According to GLLB-SC, Pt1 S4 Se2 W2 (Cm, #8) has a computed E_g of 0.42 eV. According to DFT-PBE, zirconium silicate (P3̄m1, #164) has a computed E_g of 3.97 eV. When ZrSiO4 (amorphous) is measured, the band gap is 6.0 eV. At the PW91 level, wurtzite Si₀.₅Ge₀.₅ (P6₃mc, #186) (-2.25% uniaxial strain along [1-100], other dimensions held) shows a computed E_g of 0.23 eV. As measured, Si0.5Ge0.5 (alloy, amorphous) has an optical gap of 1.43 eV (film, hydrogenated a-Si,Ge:H, about 50 at.% Ge, magnetron sputtered, Tauc plot). At the HSE06@PBE level, LaLuAl2O6 (I-42m) shows a computed E_g of 5.61 eV. According to DFT (LDA), ordered Cd₀.₅Hg₀.₅Te (P3m1, #156) (+0.5% biaxial strain in the (0001) plane) has a computed E_g of 0.00 eV. At the DFT-PBEsol level, tetragonal strontium zirconate (I4/mcm, #140) (+2.4% biaxial strain in the (001) plane) shows a computed E_g of 3.55 eV. According to B3LYP, I-AuBr (I41/amd) (+3.6% shear strain between [001] and [100]) has a computed E_g of 3.02 eV. According to hybrid DFT (HSE06), WMoSi4 (P2) (-2.4% biaxial strain in the (001) plane) has a computed E_g of 0.30 eV. At the DFT-PBE level, As1 Li2 S4 Sc1 (C2/m, #12) shows a computed E_g of 1.62 eV. At the DFT (r2SCAN) level, Hf1 O6 Pb2 Sn1 (P4/mmm, #123) (at 15 GPa) shows a computed E_g of 3.07 eV. At the DFT (r2SCAN) level, HfAuGa (P-6m2) shows a computed E_g of 0.00 eV. At the HSE03 level, altaite (lead telluride) shows a computed E_g of 0.95 eV. As measured, it has a band gap of 0.32 eV (direct). At the RPBE level, ordered AlP₀.₅Sb₀.₅ (R3m, #160) shows a computed E_g of 0.35 eV. According to LAK, ordered PbGe₀.₂₅Sn₀.₇₅ (P2, #3) (+2% uniaxial strain along [001], other dimensions held) has a computed E_g of 0.00 eV. At the DFT-PBEsol level, Ca1 Co2 O5 Sr1 (Pmmm, #47) (-0.8% biaxial strain in the (001) plane) shows a computed E_g of 0.00 eV. At the GW (G₀W₀@PBE) level, 2H-LiNbS2 (P63/mmc) (-3.6% uniaxial strain along [11-20], other dimensions held) shows a computed E_g of 1.10 eV. According to PW91, beta-germanium telluride has a computed E_g of 0.20 eV. When GeTe (R3m) is measured, the optical gap is 0.8 eV (crystalline, approximate absorption edge, probably Burstein-shifted above the true gap). At the rSCAN level, cadmium oxide (Fm3̄m, #225) (remark: doubtful: so small a gap may close between the k-points) shows a computed E_g of 0.07 eV. Measurements on it find a band gap of 0.8 eV. According to DFT-PBEsol, spinel CdY₂Se₄ has a computed E_g of 0.49 eV. According to GLLB-SC, Ge1 N4 Si2 (Cc, #9) (-3% biaxial strain in the (001) plane) has a computed E_g of 5.26 eV. According to HSE06@PBE, α-lithium metaborate (-2.25% uniaxial strain along [001], other dimensions held) has a computed E_g of 7.58 eV. When unstrained LiBO2 (P21/c) is measured, the optical gap is 7.56 eV (vacuum-UV transmission cutoff). According to DFT (LDA), HfTi3Si4 (Pm) (+0.75% shear strain between [100] and [010]) has a computed E_g of 0.00 eV. At the HSE06@PBE level, Bi1 Nb1 O6 Sr2 (Pmm2, #25) shows a computed E_g of 2.79 eV. At the DFT (r2SCAN) level, Co5 Nb1 Ta2 Ti2 (P4/mmm, #123) (+3% biaxial strain in the (110) plane) shows a computed E_g of 0.00 eV.